With HSEsol, we obtain for trigonal CoBr2 (P-3m1) a calculated least direct gap of 3.35 eV. Experiment gives CoBr2 (P-3m1) a band gap of 3.0 eV (film, 1 layer, scanning tunnelling spectroscopy).
With HSE06, we obtain for monoclinic LuCd4O(BO3)3 (Cm) an energy of formation of -2.10 eV/atom.
With PBEsol, we obtain for ferruccite (NaBF4) a lattice constant a of 6.876 Å, a lattice constant b of 6.179 Å and a lattice constant c of 6.886 Å. Measurements on it find a = 6.842, b = 6.272, c = 6.795 Å (293 K, synchrotron powder XRD, on the paper's own axes).
Calculations on Cr2AlC MAX phase with optB86b-vdW (remark: in its own antiferromagnetic order) yield a net moment of 0.00 μB/atom.
With r2SCAN+D3, we obtain for NaMnF3 (Pnma) an energy of formation of -2.95 eV/atom.
Calculations on monoclinic GaTe with HSE06, corrected for spin-orbit coupling yield a calculated band gap of 1.89 eV. As measured, GaTe (C2/m) has a band gap of 1.8 eV (0 K).
Calculations on trigonal BiTeI (P3m1) with r2SCAN yield a highest phonon at Γ with LO-TO splitting of 153 cm⁻¹.
With PBE+D3, we obtain for tetragonal Tl2Ba2CaCu2O8 (I4/mmm) a lattice constant a of 3.849 Å and a lattice constant c of 29.971 Å. Experiment gives it a = 3.856 Å (Tl-2212, oxygen content 8+delta).